Calculated properties

β1-ZnNi(110) surface, 5.8 Å film by DFT-LDA → surface energy 2.11 J/m²
monoclinic tantalum niobium carbide Ta₂NbC₃ (C2/m) by PET-MAD-S 1.6 (machine-learned potential) → highest Γ-point phonon frequency of the simulation cell 622.9 1/cm
trigonal cobalt telluride CoTe₂ (P-3m1) by GGA-PBE → electronic DOS in a window of about ±0.2 eV centered on the Fermi energy 0.548 states/eV per atom, average Fermi velocity 5.244 10⁵ m/s
hexagonal La₂O₃(0001) surface (P-3m1), 12.1 Å film by SevenNet-0 (machine-learned potential) → surface energy 0.67 J/m²
monoclinic cadmium tin oxide CdSnO₃(001) surface (C2/m), 14.1 Å film by GGA-PBE (remark: doubtful: it includes the strain energy of another functional's geometry) → surface energy 0.80 J/m²
tetragonal GaAgS₂(110) surface, 6.1 Å film by GGA-PBE → IP 6.00 eV
hexagonal NiTe(10-10) surface, 10.3 Å film by CHGNet 0.3.0 (machine-learned potential) → surface energy 0.32 J/m²
orthorhombic tantalum oxide Ta₂O₅ (Pmmn) by HSE06@PBE → calculated VBM–CBM gap 4.00 eV [experimental value: Ta2O5 (phase not stated): band gap = 4.0 eV]
trigonal V₂ZrCN₂ (P3m1) by GGA-PBEsol → cell volume per atom 9.7 Å³ per atom
monoclinic barium bismuth tantalum oxide Ba₂BiTaO₆ (Pm) by HSE06@PBE → calculated largest gap near E_F 3.055 eV, calculated energy of the lowest unoccupied state relative to the highest occupied state 3.055 eV [experimental value: Ba2BiTaO6 (R-3): band gap = 3.2 eV (film, 40 nm, optical absorption)]
tetragonal TaNbRu₂ intermetallic (P4/mmm), (110) surface, 4.3 Å film by PET-MAD-S 1.6 (machine-learned potential) → surface energy 2.58 J/m²
rhombohedral TiW₄ intermetallic (R-3m) by EAM (force field) → arithmetic mean of the Voigt and Reuss shear moduli 126.6 GPa, Hill-averaged Young's modulus 322.9 GPa, C11 422.0 GPa, C12 159.8 GPa, C13 143.6 GPa, C33 417.2 GPa